Computed values

SrMg2N2 (space group P-3m1), -1% (0001) biaxial strain
functional: PET-OMAD-S+D3(BJ) (machine-learned potential)
E_strain: 2.138 meV/atom
average in-plane normal stress (+ tensile, − compressive): -2.548 GPa

Ti2Hf2CN3 (space group Imm2)
functional: HSE06
DOS near EF (about ±0.2 eV): 0.257 states/eV per atom

Sr2CdPSb (space group Cmc2_1)
functional: PET-OMat-S (machine-learned potential)
lowest Γ-point phonon frequency excluding acoustic modes (imaginary reported as negative): 32.04 1/cm

Cs2H2S (space group I4/mmm)
functional: r2SCAN
average electron effective mass: 0.44 m_0

LaIrSiP (space group P4/nmm)
functional: LDA
ΔEf: -1.19 eV/atom

ZrPdIn2 (space group P4/mmm)
functional: r2SCAN
unit-cell parameter a: 3.219 Å
c-axis lattice parameter: 7.584 Å
calculated density: 9.027 g cm⁻³
average nearest-neighbour interatomic distance: 2.894 Å

CuGaC4N4 (space group P-43m)
functional: HSE06
calculated min. direct gap: 4.766 eV

TaNi6Al (space group P4/mmm)
functional: r2SCAN
calculated electronic band gap: 0.00 eV

Ge2In2Te5 (space group P-3m1)
functional: LDA
remark: without LO-TO splitting
highest optical phonon frequency at Γ: 189 1/cm

InAlPBi (space group P-4m2)
functional: PBEsol
ΔEf: -0.05 eV/atom

Sr2HfSnO6 (space group C2/m)
functional: AM05
calculated electronic band gap: 3.82 eV

YGaN2 (space group P-4m2), uniaxially strained by -0.5% along [100]
functional: PBEsol
calculated electronic band gap: 0.40 eV

ZrAuCuAl (space group F-43m)
functional: MACE-MPA-0 (machine-learned potential)
B0: 131 GPa

KNaAl2Si2 (space group P4mm)
functional: MACE-MPA-0 (machine-learned potential)
ΔEf: -0.07 eV/atom

Zn2CuAl3 (space group P-3m1)
functional: PBEsol
remark: without LO-TO splitting
highest optical phonon frequency at Γ: 264 1/cm

K3SbTe3 (space group R3m)
functional: PBEsol
B0: 14 GPa

ZrMo3B4 (space group Pmm2)
functional: PET-OMat-S (machine-learned potential)
lowest Γ-point phonon frequency excluding acoustic modes (imaginary reported as negative): 136.5 1/cm

TiPtCuIn (space group F-43m)
functional: OFR2
calculated electronic band gap: 0.00 eV

niobium monoboride (space group P2_1/m)
functional: PBEsol
mean atomic volume: 11.2 Å³ per atom
observed: NbB (Cmcm): volume 11.39 Å³/atom (diffraction)

Pb4Hg2Se5Te (space group P-3m1)
functional: MACE-MPA-0 (machine-learned potential)
lowest Γ-point phonon frequency excluding acoustic modes (imaginary reported as negative): -39.86 1/cm

Ba2ZnSeO6 (space group Fm-3m)
functional: PBEsol
calculated density: 6.849 g cm⁻³
average nearest-neighbour interatomic distance: 2.064 Å
unit-cell parameter a: 7.934 Å
mean Zn-site bond distance (CN = 6): 2.124 Å

ScAgO2 (space group P63/mmc), at 12 GPa
functional: PBEsol
calculated min. direct gap: 2.646 eV

HfFeIrIn (space group F-43m), +2.4% (110) biaxial strain
functional: PBEsol
calculated electronic band gap: 0.00 eV

LaMg2Ag4 (space group I4/mmm), on the lattice of SrMg2Ag4
functional: HSE06
remark: doubtful
DOS near EF (about ±0.2 eV): 0.486 states/eV per atom

HfPt2Au (space group I4/mmm)
functional: PBEsol
θD from elastic constants: 290.8 K

Sc3Pd2Cu (space group P4/mmm)
functional: HSE06
mean atomic volume: 17.8 Å³ per atom

Mn3Ru (space group Pm-3m)
functional: GAM
remark: doubtful
ν_VRH: 0.253
longitudinal acoustic velocity (polycrystalline average): 7.043 km s⁻¹
transverse elastic wave velocity in the polycrystal: 4.049 km s⁻¹
θD from elastic constants: 593.8 K

beta-manganese monoboride, (100) plane strained biaxially by +2%, remaining dimensions unchanged
functional: HSE06
DOS near EF (about ±0.2 eV): 0.271 states/eV per atom
spin polarization near EF: -30.93 %
largest local spin magnetic moment μ_spin: 3.443 Bohr magnetons

CsRb2AuF4 (space group Imm2)
functional: PET-MAD-S 1.6 (machine-learned potential)
lowest Γ-point phonon frequency excluding acoustic modes (imaginary reported as negative): -186.5 1/cm

In3Ga2AlN6 (space group Pmm2)
functional: B3PW91
calculated min. direct gap: 1.976 eV

SrMgO2 (space group P3_121)
functional: r²SCAN+D4
hole effective mass mh* harmonically averaged over directions: 3.290 m_0

Al5As2Sb3 (space group Imm2)
functional: LDA
calculated min. direct gap: 0.809 eV